Computed values

InVO4 (Cmcm)
functional: DD-PBE0
theoretical lowest direct band-gap energy E_dir: 5.577 eV

orthorhombic Ge1 Pt1 Se1 (Pca2₁)
functional: CAM-B3LYP
theoretical lowest direct band-gap energy E_dir: 3.796 eV

Mg3N2 (P63/mmc), +3% biaxial strain in the (0001) plane
functional: r2SCAN meta-GGA
theoretical lowest direct band-gap energy E_dir: 1.802 eV
expt.: unstrained Mg3N2 (Ia-3): band gap 2.8 eV

wurtzite InSb (P63mc)
functional: HSE06 hybrid DFT
remark: doubtful: the gap is so narrow that the bands may be crossed or inverted
theoretical lowest direct band-gap energy E_dir: 0.111 eV
expt.: InSb (ZnS type, F-43m): band gap 0.17 eV (298 K)

Ba3SrO4 (Cmmm)
functional: GGA-PBEsol
theoretical lowest direct band-gap energy E_dir: 1.907 eV

CdAs2 (I4122), -3% biaxial strain in the (110) plane
functional: rSCAN
theoretical lowest direct band-gap energy E_dir: 1.275 eV

rhombohedral As2 Be1 Cs4 (R3̄m), fixed Cs₄BeP₂ cell
functional: BEEF-vdW
theoretical lowest direct band-gap energy E_dir: 1.184 eV

orthorhombic Br2 Li5 N1 (Immm), P = 12 GPa
functional: HISS
theoretical lowest direct band-gap energy E_dir: 4.005 eV

wurtzite AlAs (P6₃mc), -2.4% strain applied along the [0001] axis
functional: PBEsol+D3
theoretical lowest direct band-gap energy E_dir: 1.443 eV
expt.: unstrained AlAs (zinc blende, F-43m): smallest direct gap 3.03 eV (300 K)

Bi5SbWO12 (P1), +1.5% biaxial strain in the (010) plane
functional: HSE06 hybrid DFT
theoretical lowest direct band-gap energy E_dir: 3.449 eV

tetragonal In3 Na1 P2 Se2 (P4̄m2)
functional: DFT-LDA
theoretical lowest direct band-gap energy E_dir: 0.670 eV

trigonal Cd1 Mg1 S3 Zn1 (P3m1), -2.4% (0001) biaxial strain
functional: MS2
theoretical lowest direct band-gap energy E_dir: 2.093 eV